Calculated properties

With DFT (r2SCAN), we obtain for FeSi (#221) (at 3 GPa) (remark: without LO-TO splitting) a top zone-centre optical mode of 350 cm-1. When FeSi (cubic B20, P213) at ambient pressure is measured, the highest zone-centre phonon is 436 cm⁻¹ (Raman scattering).
Calculations on Li2RbCsTe2 (#99) (in the CsKLi2Te2 lattice) with PET-OMat-S (machine-learned potential) (remark: without LO-TO splitting) yield a top zone-centre optical mode of 308 cm-1.
With SevenNet-0 (machine-learned potential), we obtain for Ti3Pb (Cmcm) (remark: doubtful; without LO-TO splitting) a top zone-centre optical mode of 193 cm-1.
Calculations on Ga2Au2CaSr (#164) ([1-100] axis strained uniaxially by +1.5%) with hybrid DFT (HSE06) (remark: without LO-TO splitting) yield a top zone-centre optical mode of 207 cm-1.
Calculations on RuP4 (#20) with hybrid DFT (HSE06) (remark: without LO-TO splitting) yield a top zone-centre optical mode of 546 cm-1.
Calculations on SnNiSrN (#129) with DFT-PBEsol (remark: without LO-TO splitting) yield a top zone-centre optical mode of 638 cm-1.
Calculations on 2H-MoTe2 (P63/mmc) (+1% uniaxial strain along [0001]) with rVV10 (remark: without LO-TO splitting) yield a top zone-centre optical mode of 273 cm-1. As measured, unstrained MoTe2 (P63/mmc) has a highest zone-centre phonon of 290 cm⁻¹ (micro-Raman).
With DFT-PBEsol, we obtain for B2PSb (#160) ([0001] axis strained uniaxially by +1.5%) (remark: without LO-TO splitting) a top zone-centre optical mode of 759 cm-1.
With MACE-MPA-0 (machine-learned potential), we obtain for Pt2YbSi2 (#139) (remark: without LO-TO splitting) a top zone-centre optical mode of 375 cm-1.
Calculations on TiVI6 (P-31m) with rVV10 (remark: not the ground state; without LO-TO splitting) yield a top zone-centre optical mode of 216 cm-1.
Calculations on PdMoTa2 (#225) with DFT (LDA) (remark: without LO-TO splitting) yield a top zone-centre optical mode of 215 cm-1.
With hybrid DFT (HSE06), we obtain for WVNb (#107) (remark: without LO-TO splitting) a top zone-centre optical mode of 273 cm-1.
With CHGNet 0.3.0 (machine-learned potential), we obtain for CdNaCl3 (#221) (remark: without LO-TO splitting) a top zone-centre optical mode of 211 cm-1.
With DFT (r2SCAN), we obtain for Zn2Hg2CdS5 (#119) (remark: without LO-TO splitting) a top zone-centre optical mode of 305 cm-1.
Calculations on FePt2Ir (#47) with hybrid DFT (HSE06) (remark: not the ground state; doubtful; without LO-TO splitting) yield a top zone-centre optical mode of 201 cm-1.
Calculations on MoTa3 (Immm) (at 8 GPa) with DFT (LDA) (remark: without LO-TO splitting) yield a top zone-centre optical mode of 232 cm-1.
With PET-OMat-S (machine-learned potential), we obtain for RbCsH2Br4 (#97) (remark: without LO-TO splitting) a top zone-centre optical mode of 903 cm-1.
Calculations on InRhTiMg (#216) with DFT-PBEsol (remark: without LO-TO splitting) yield a top zone-centre optical mode of 313 cm-1.
Calculations on Sn2NiCuPd (#156) with hybrid DFT (HSE06) (remark: without LO-TO splitting) yield a top zone-centre optical mode of 220 cm-1.
Calculations on Ti3MoAl2 (P-3m1) with DFT (r2SCAN) (remark: without LO-TO splitting) yield a top zone-centre optical mode of 378 cm-1.
Calculations on AlIr2Sr2Si (#99) (under biaxial strain of -4.5% in the (001) plane) with hybrid DFT (HSE06) (remark: without LO-TO splitting) yield a top zone-centre optical mode of 407 cm-1.
Calculations on ordered Sr0.5Ca0.5O (#123) (at 6 GPa) with DFT-PBEsol (remark: without LO-TO splitting) yield a top zone-centre optical mode of 403 cm-1.
Calculations on Zn5SSe3Te (#160) with SevenNet-l3i5 (machine-learned potential) (remark: without LO-TO splitting) yield a top zone-centre optical mode of 296 cm-1.
With r²SCAN+D3(BJ), we obtain for As2Se3 (#12) ([010] axis strained uniaxially by -1.5%) (remark: without LO-TO splitting) a top zone-centre optical mode of 256 cm-1.
With DFT-PBEsol, we obtain for CdGe3C2 (#156) (at 5 GPa) (remark: without LO-TO splitting) a top zone-centre optical mode of 749 cm-1.
With optB88-vdW, we obtain for NiTa (#123) (remark: without LO-TO splitting) a top zone-centre optical mode of 214 cm-1.
With Stillinger-Weber (force field), we obtain for CdHg5S2Se4 (P1) (remark: without LO-TO splitting) a top zone-centre optical mode of 344 cm-1.
Calculations on Sr2OI2 (#72) with DFT-PBEsol (remark: without LO-TO splitting) yield a top zone-centre optical mode of 449 cm-1.
Calculations on GaScBaTe4 (#111) (in the BaAlGaTe4 lattice) with DFT-PBEsol (remark: without LO-TO splitting) yield a top zone-centre optical mode of 266 cm-1.
Calculations on ordered Mg0.5Cd0.5O (#160) (at 4 GPa) with DFT-PBEsol (remark: without LO-TO splitting) yield a top zone-centre optical mode of 588 cm-1.
Calculations on ordered Mg0.25Hg0.75S (#156) with vdW-DF-cx (remark: without LO-TO splitting) yield a top zone-centre optical mode of 345 cm-1.
Calculations on laitakarite (Bi4Se3) (R-3m) (+1% biaxial strain in the (0001) plane) with r²SCAN+D3(BJ) (remark: without LO-TO splitting) yield a top zone-centre optical mode of 164 cm-1.